Compound; Space group; System; experiment; Functional; Remark; Result
SbB2N3; P-6m2; -; -; LDA; doubtful: it includes the strain energy of another functional's geometry; formation enthalpy -0.11 eV/atom
CuNaO; I4/mmm; -; a = 8.87, c = 4.67 Å (diffraction); PBEsol; -; "cell parameter a 8.741 Å; unit-cell edge length c 4.700 Å; density 3.793 g/cc; average distance from each atom to its closest neighbor 2.002 Å"
TaSTe; F-43m; same cell size and shape as ReSTe; -; PBE; -; "average distance from each atom to its closest neighbor 2.558 Å; mean Ta-site bond distance (CN = 3) 2.420 Å"
NiPtCoFe; Pmmm; -; -; r2SCAN; -; "electronic density of states near the Fermi level (within about 0.2 eV) 0.502 states/eV per atom; average vF 4.413 10⁵ m/s; near-EF spin polarization -36.41 %; maximum local spin moment 3.182 μ_B"
MgGeN2; R-3m; -; -; PET-MAD-S 1.6 (machine-learned potential); -; "elastic stiffness constant C44 142.3 GPa; Poisson's ratio (Hill) 0.202; speed of sound (longitudinal, polycrystalline) 8.653 km/s; transverse wave speed cT in a polycrystalline solid 5.289 km/s; Debye temperature from elastic constants 825.4 K"
ilmenite BiAgO3; -; -; volume 14.81 Å³/atom (diffraction); r2SCAN; -; cell volume per atom 14.7 Å³/atom
MoNb2ZrN4; Cm; -; -; PET-OMat-S (machine-learned potential); -; lowest q = 0 optical phonon frequency ν_opt (minus sign if imaginary) 119.9 1/cm
hexagonal BiK3; P63/mmc; -; -; PBE; -; "Voigt–Reuss–Hill shear modulus 5.72 GPa; E_VRH 14.50 GPa; elastic stiffness constant C11 20.32 GPa; elastic stiffness constant C12 8.87 GPa; elastic stiffness constant C13 2.96 GPa; elastic stiffness constant C33 23.07 GPa"
face-centered cubic Cu; -; +1.5% biaxial strain parallel to (110); -; WC; -; "electronic density of states near the Fermi level (within about 0.2 eV) 0.309 states/eV per atom; average vF 10.81 10⁵ m/s"
HgSnSe2; P-6m2; -; -; r2SCAN; -; calculated bandgap 0.00 eV
Ba2Hf2P3Cl3; P-6m2; -; -; PET-OMAD-S (machine-learned potential); -; cell volume per atom 23.7 Å³/atom
HfWTe8; P422; -; -; PBE; -; cell volume per atom 30.6 Å³/atom
Ir5Pt3Si4; P3m1; -; -; MACE-MPA-0 (machine-learned potential); -; lowest q = 0 optical phonon frequency ν_opt (minus sign if imaginary) 55.72 1/cm
Ti3SiO8; Cmmm; -; -; PBEsol; -; "lowest q = 0 optical phonon frequency ν_opt (minus sign if imaginary) -149.5 1/cm; mean high-frequency relative permittivity 6.974; zero-frequency electronic refractive index (directional average) 2.641"
CuSe; P63mc; -; -; revTPSS; -; "electronic density of states near the Fermi level (within about 0.2 eV) 0.712 states/eV per atom; average vF 4.988 10⁵ m/s; energy relative to the P63/mmc phase 14.45 meV/atom"
ZnCdCo2O4; Cm; -; -; PBEsol; "not the ground state; doubtful: it includes the strain energy of another functional's geometry"; formation enthalpy -0.88 eV/atom
RuHfSr2O6; C2/m; -; -; PBE; -; "electronic density of states near the Fermi level (within about 0.2 eV) 0.262 states/eV per atom; near-EF spin polarization -98.42 %; maximum local spin moment 1.451 μ_B"
Sn3Si3C4Ge2; P3m1; -; -; r2SCAN+rVV10; -; "cell parameter a 3.375 Å; unit-cell edge length c 20.55 Å; density 5.193 g/cc; average distance from each atom to its closest neighbor 2.072 Å"
Ge2Sc2Te5; P-3m1; -; -; GW (G0W0 from PBE); -; calculated smallest valence-to-conduction band gap at the same k-point 0.998 eV
SnPbK2Br6; P4/mmm; -; -; PBE; -; "density 3.529 g/cc; average distance from each atom to its closest neighbor 3.182 Å; cell parameter a 5.925 Å; unit-cell edge length c 11.84 Å; mean Br-site bond distance (CN = 2) 2.962 Å"
BiSb5Te9; -; free-standing 2D crystal, +2% uniaxial strain along the shortest lattice vector; -; HSE06@PBE; -; ionization potential (IP) 5.31 eV
Cd3SSe2; R3; (0001) biaxial strain, ε∥ = +3%, ε⊥ = 0; -; PBE+D3(BJ); -; conduction-band effective mass 0.07 m_0
CuSrSb; P63/mmc; +1% biaxial strain parallel to (0001); -; r2SCAN; -; out-of-plane strain normal to (0001) -0.693 %
MoNi; P4/mmm; -; -; WC; -; "electronic density of states near the Fermi level (within about 0.2 eV) 1.181 states/eV per atom; average vF 3.695 10⁵ m/s; polarization-averaged intraband plasma energy 6.706 eV; basal-plane Drude plasma energy ħω_p 7.145 eV; intraband plasma energy for polarisation parallel to the c axis 5.726 eV; bulk resistivity × MFP, directional mean 5.566 10⁻¹⁶ Ω m²"
PbSrRu2O6; Fm-3m; -; -; PBEsol; -; near-EF spin polarization 14.93 %
Al2YLaO6; P4/mmm; -; -; MACE-MPA-0 (machine-learned potential); -; lowest q = 0 optical phonon frequency ν_opt (minus sign if imaginary) -165.8 1/cm
YNbO4; P-4m2; at 8 GPa; -; LDA; -; mh* (harmonic average over directions) 1.246 m_0
CrN; P63/mmc; same cell size and shape as MoN; -; PBE; doubtful; electronic density of states near the Fermi level (within about 0.2 eV) 1.000 states/eV per atom
WMoN2; P3m1; at 6 GPa; -; PBEsol; -; electronic density of states near the Fermi level (within about 0.2 eV) 0.330 states/eV per atom
H; Cmmm; -; -; rev-vdW-DF2; doubtful; cell volume per atom 14.1 Å³/atom
CaCl2; Fm-3m; -; CaCl2 (Pnnm): band gap 10.5 eV (single crystal, XPS and quantum yield); r2SCAN; -; calculated smallest valence-to-conduction band gap at the same k-point 5.340 eV
tetragonal PbTiO3; P4mm; +3.6% biaxial strain in the (100) plane; -; HSE06; doubtful: it includes the strain energy of another functional's geometry; E_strain 6.801 meV/atom